First-principles data

When MgO (Fm-3m) at ambient pressure is measured, the volume is 9.35 Å³/atom (300 K, diffraction). With PBEsol, we obtain for h-BN-type MgO (at p = 8 GPa) a volume of 10.5 Å^3/atom.